r2SCAN run on PdSe (P42/m, no. 84) finished: V/N = 20 Å³ per atom [expt.: PdSe (P42/mbc): volume = 19.50 Å³/atom (153 K, diffraction)]
PBE run on HgPdBa2 (Amm2, no. 38) finished: ΔE_f = -0.5 eV/atom
PBEsol run on OsZr2N2 (I4/mmm, no. 139) finished: ρ(300 K) for 8 nm × 8 nm wire = 57.9 μΩ-cm
r²SCAN+rVV10 run on Th2O2Te (I4/mmm, no. 139) finished: density = 10.08 g/cc, signed distance to the hull of all other phases (positive above) = 126 meV per atom, cohesion energy = 7.12 eV/atom, electronic DOS g(E_F) = 0.59 per eV per atom
r²SCAN+rVV10 run on Sn4In3P3S4 (R3m, no. 160) finished: frequency of the lowest Γ-point optical mode = 18 cm^-1, max. Gamma-point phonon frequency (incl. LO/TO splitting) = 344 cm^-1
r2SCAN run on ZnTc2Ti5 (P4/mmm, no. 123) finished: magnetization M = 0.0 μB per atom
HSE06 run on ordered Ba0.5Sr0.5B2C2 (I422, no. 97) finished: theoretical band gap = 0.6 eV
HSE06 run on LiSbS2 (Pna21) finished: theoretical band gap = 1.0 eV
r2SCAN run on SnAlZnLi5 (R3m, no. 160) finished: ΔE_f = -0.3 eV/atom
HSE06 run on CdCaNa2As2 (Pmc21, no. 26) finished: theoretical band gap = 0.8 eV
r²SCAN+rVV10 run on SnSrSe2 (C2/c, no. 15) finished: ΔE_f = -1.4 eV/atom
PBEsol run on Zr2BBi (P63/mmc) finished: ΔE_f = -0.6 eV/atom
PBEsol run on Ag2Sc (I4/mmm, no. 139) finished: theoretical band gap = 0.0 eV
r2SCAN run on Sn3Pt4As2Se3 (R3, no. 146) finished: theoretical band gap = 0.3 eV
r2SCAN run on Li2Dy3O10B3 (P1, no. 1) finished: static dielectric constant = 12
r2SCAN run on GaVRu2 (Cmcm, no. 63) finished: density = 10.04 g/cc, cohesion energy = 5.55 eV/atom, electronic DOS g(E_F) = 0.135 per eV per atom
r²SCAN+rVV10 run on chalcopyrite CdSiAs2 (I-42d, no. 122) finished: DOS effective mass of electrons m_de = 0.08 m0, electron effective mass in the lightest direction = 0.08 m0, heaviest principal electron mass = 0.09 m0, energy separation to the next conduction band at the CBM = 0.23 eV, hole density-of-states effective mass = 0.31 m0, lowest hole effective mass in any crystal direction = 0.17 m0
r2SCAN run on Sn2LaLi (Cmcm, no. 63) finished: solar absorptance of a flat surface = 46 %, plasmonic figure of merit −ε′/ε″ at 555 nm = 0.00, 555 nm reflectivity = 47 %, daylight transmittance at a film thickness of 10 nm = 27 %, polarised reflectance contrast ΔR at 555 nm = 7 points, intermediate principal plasma energy normalized to the largest = 0.96
rev-vdW-DF2 run on HfGePo (P4/nmm, no. 129) finished: ΔE_f = -0.5 eV/atom
PBE run on LaSBr (P4/nmm, no. 129) finished: clamped-ion dielectric permittivity ε(∞) = 5.60, frequency of the lowest Γ-point optical mode = -28 cm^-1, max. Gamma-point phonon frequency (incl. LO/TO splitting) = 293 cm^-1
HSE06 run on TcF7 (Aea2, no. 41) finished: theoretical smallest valence-to-conduction band separation at the same k-point = 3.32 eV
HSE06 run on MgSbO(BO3) (Pnma) finished: theoretical band gap = 4.7 eV
r²SCAN+rVV10, from the optical spectrum run on Nb5B8Cl2 (Immm, no. 71), wavelength: 633, thickness: 10 finished: Drude plasma energy ħω_p = 4.75 eV
r2SCAN run on TeBr2F2 (Fmm2, no. 42) finished: V/N = 28 Å³ per atom
a calculation of effective masses (r²SCAN on HSE06's structure, without spin-orbit coupling) run on Ba2BiPaO6 (P21/c) finished: hole effective mass in the heaviest direction = 1.20 m0, splitting between the top two valence bands at the VBM = 0.01 eV, minimum energy separation to the next conduction band for states near the CBM = 0.00 eV, smallest energy separation to the next band among states near the valence band maximum = 0.00 eV, absolute CBM offset between spin channels = 0.00 eV, magnitude of the exchange splitting of the valence band edge = 0.00 eV
r2SCAN run on Ga4B6P7O28(PO4)3 (P-4) finished: V/N = 12 Å³ per atom
r2SCAN run on Pb2VO8Se2Cl (P21, no. 4) finished: density = 5.88 g/cc, signed distance to the hull of all other phases (positive above) = -3 meV per atom, cohesion energy = 4.28 eV/atom [expt.: Pb2VO8Se2Cl (monoclinic): density = 5.926 g/cm³ (calculated from X-ray cell)]
r²SCAN+rVV10 run on K4GeSe4 (P-43n, no. 218) finished: density = 3.15 g/cc, signed distance to the hull of all other phases (positive above) = -35 meV per atom, cohesion energy = 3.25 eV/atom [expt.: K4GeSe4 (cubic): density = 3.155 g/cm³ (203 K, calculated from X-ray cell)]
r²SCAN+rVV10 run on Mg2Ga2Se2S3 (P-3m1) finished: ratio of the larger to the smaller of the average electron and hole effective masses = 11.21
r²SCAN+rVV10 run on BiRb2S2F (P-3m1, no. 164) finished: density = 4.89 g/cc, signed distance to the hull of all other phases (positive above) = 4 meV per atom, cohesion energy = 3.47 eV/atom
r²SCAN+rVV10 with independent particles and HSE06's gap, at long wavelengths run on Ra3B2Se6 (R-3c) finished: Δn(ω→0) in the IPA = 0.334, long-wavelength refractive index (IPA) = 2.20
a learned potential, harmonic, on a structure that the potential relaxed and DFT didn't run on SnBaNa2S4 (I-42m, no. 121) finished: lowest Γ-point optical phonon frequency from a machine-learned potential (negative if imaginary) = 73 cm^-1, ω_max(Γ) (MLIP, no LO-TO splitting) = 360 cm^-1, lowest phonon frequency at cell-doubling wavevectors from a machine-learning potential (negative if imaginary) = -30 cm^-1, largest imaginary phonon frequency from a machine-learning potential (given as negative, 0 if none) = -30 cm^-1, phonon ω_max (MLIP) = 390 cm^-1